DFT results

crystal, space group, system, theory, result, experiment
AlBaBO3F2, "P-62c, No. 190", -1% biaxial strain in the (0001) plane, GGA-PBEsol, lattice constant a 4.830 Å; lattice constant c 9.419 Å; density 4.558 g/cm³; mean distance to the nearest neighbour 1.729 Å; shortest distance from O to its first shell of neighbours 1.375 Å; longest distance from O to its first shell of neighbours 1.375 Å, "unstrained AlBaBO3F2 (P-62c): a = 4.888, c = 9.403 Å (single crystal, 296 K, single-crystal X-ray diffraction)"
ZrHfN2, "P-6m2, No. 187", -0.8% uniaxial strain along [1-100], GGA-PBEsol, lattice constant a 3.125 Å; lattice constant c 5.420 Å; density 10.73 g/cm³; mean distance to the nearest neighbour 2.245 Å; shortest distance from N to its first shell of neighbours 2.238 Å; longest distance from N to its first shell of neighbours 2.277 Å, -
InSc2YN4, "I-4m2, No. 119", -, GGA-PBE, lattice constant a 4.679 Å; lattice constant c 9.337 Å; density 5.681 g/cm³; mean distance to the nearest neighbour 2.264 Å, -
W2Se3Te, "P3m1, No. 156", at 2 GPa, rev-vdW-DF2, lattice constant a 3.335 Å; lattice constant c 13.00 Å; density 9.708 g/cm³; mean distance to the nearest neighbour 2.573 Å; shortest distance from Te to its first shell of neighbours 2.712 Å; longest distance from Te to its first shell of neighbours 2.712 Å, -
Zn3Pt3Si2, Pmmm, at 8 GPa, GGA-PBEsol, lattice constant a 3.860 Å; lattice constant b 3.942 Å; lattice constant c 7.042 Å; density 12.98 g/cm³; mean distance to the nearest neighbour 2.598 Å; shortest distance from Si to its first shell of neighbours 2.586 Å, -
FeHoGe, "Pnma, No. 62", -, GGA-PBE, lattice constant a 6.958 Å; lattice constant b 4.230 Å; lattice constant c 7.283 Å, -
hP12-tungsten diboride, -, at 8 GPa, GGA-PBEsol, lattice constant a 2.977 Å; lattice constant c 13.87 Å; density 12.82 g/cm³; mean distance to the nearest neighbour 1.919 Å; mean distance from the W site to its 10 nearest neighbours 2.320 Å, "WB2 (P63/mmc) at ambient pressure: a = 2.986, c = 13.887 Å (polycrystal, Guinier X-ray powder diffraction); WB2 (hexagonal) at ambient pressure: density 12.75 g/cm³"
AlGaCu3Ce, "P2/m, No. 10", -1.2% biaxial strain in the (010) plane, LDA, lattice constant a 4.930 Å; lattice constant b 4.129 Å; lattice constant c 5.008 Å; density 7.865 g/cm³; mean distance to the nearest neighbour 2.543 Å; shortest distance from Al to its first shell of neighbours 2.465 Å, -
WHfCSi, "R3m, No. 160", -3% biaxial strain in the (0001) plane, GGA-PBEsol, lattice constant a 3.098 Å; lattice constant c 19.74 Å; density 12.22 g/cm³; mean distance to the nearest neighbour 2.268 Å; shortest distance from W to its first shell of neighbours 2.110 Å; longest distance from W to its first shell of neighbours 2.110 Å, -
Pr2O2Se, P-3m1, -, GGA-PBEsol, lattice constant a 3.912 Å; lattice constant c 6.928 Å; density 7.106 g/cm³; mean distance to the nearest neighbour 2.470 Å, "a = 4.009, c = 7.031 Å (diffraction), density 6.65 g/cm³ (hexagonal)"
Ni9CrMoV, "R3m, No. 160", -, GGA-PBE, lattice constant a 5.041 Å; lattice constant c 18.69 Å, -
HfN, P63/mmc, -, GGA-PBE, lattice constant a 3.150 Å; lattice constant c 5.437 Å; density 13.68 g/cm³; mean distance to the nearest neighbour 2.271 Å; shortest distance from Hf to its first shell of neighbours 2.271 Å; longest distance from Hf to its first shell of neighbours 2.271 Å, "HfN (fcc, Fm-3m): density 13.84 g/cm³ (theoretical density)"
Al2CuAuO4, "P-6m2, No. 187", at 9 GPa, GGA-PBEsol, lattice constant a 2.825 Å; lattice constant c 11.63 Å; density 7.818 g/cm³; mean distance to the nearest neighbour 1.890 Å; mean distance from the Al site to its 6 nearest neighbours 1.889 Å, -
HfTi3O8, Cm, -, GGA-PBEsol, lattice constant a 12.41 Å; lattice constant b 3.794 Å; lattice constant c 6.636 Å; density 4.994 g/cm³; mean distance to the nearest neighbour 1.869 Å; β of the conventional cell 106.6 °, -
Cd4SSe2Te, "Pmm2, No. 25", -1% uniaxial strain along [010], GGA-PBEsol, lattice constant a 4.342 Å; lattice constant b 4.300 Å; lattice constant c 12.27 Å; density 5.560 g/cm³; mean distance to the nearest neighbour 2.625 Å; shortest distance from Se to its first shell of neighbours 2.635 Å, -
Ag2Au, "P-3m1, No. 164", -, GGA-PBEsol, lattice constant a 2.877 Å; lattice constant c 7.007 Å; density 13.64 g/cm³; mean distance to the nearest neighbour 2.855 Å, -
Ir3Te5Se, Cm, +1.6% biaxial strain in the (010) plane, GGA-PBE, lattice constant a 20.23 Å; lattice constant b 3.980 Å; lattice constant c 5.447 Å; density 9.801 g/cm³; mean distance to the nearest neighbour 2.635 Å; shortest distance from Ir to its first shell of neighbours 2.566 Å, -
CdNiLu4, "F-43m, No. 216", -, GGA-PBE, lattice constant a 13.20 Å, a = 13.219 Å (Guinier powder X-ray diffraction)
Cs4RbF5, C2/m, -, GGA-PBE, lattice constant a 14.18 Å; lattice constant b 4.271 Å; lattice constant c 10.48 Å; density 4.279 g/cm³; mean distance to the nearest neighbour 2.975 Å; β of the conventional cell 119.5 °, -
1T-hafnium(IV) selenide, -, -, PBE+D3(BJ), lattice constant a 3.717 Å; lattice constant c 6.065 Å; density 7.699 g/cm³; mean distance to the nearest neighbour 2.669 Å; shortest distance from Hf to another atom 2.669 Å, "a = 3.75 Å (hexagonal), density 7.46 g/cm³"
Td-tungsten(IV) telluride, -, -, PBE+D3(BJ), lattice constant a 3.488 Å; lattice constant b 6.267 Å; lattice constant c 13.57 Å; density 9.831 g/cm³; mean distance to the nearest neighbour 2.746 Å, "a = 3.496, b = 6.282, c = 14.073 Å (orthorhombic Td, earlier experimental lattice parameter, on the paper's own axes), density 9.43 g/cm³"
Ge3Si, "P-4m2, No. 115", -, GGA-PBEsol, lattice constant a 3.975 Å; lattice constant c 5.614 Å; density 4.604 g/cm³; mean distance to the nearest neighbour 2.424 Å; shortest distance from Ge to its first shell of neighbours 2.415 Å; longest distance from Ge to its first shell of neighbours 2.452 Å, -
WVS2Se2, P-6m2, -2% uniaxial strain along [1-100], PBE+D3(BJ), lattice constant a 3.172 Å; lattice constant c 12.14 Å; density 7.082 g/cm³; mean distance to the nearest neighbour 2.428 Å; shortest distance from S to its first shell of neighbours 2.343 Å; longest distance from S to its first shell of neighbours 2.359 Å, -
Cu3Se2Te, P3m1, -, GGA-PBEsol, lattice constant a 3.969 Å; lattice constant c 17.89 Å; density 6.479 g/cm³; mean distance to the nearest neighbour 2.424 Å, -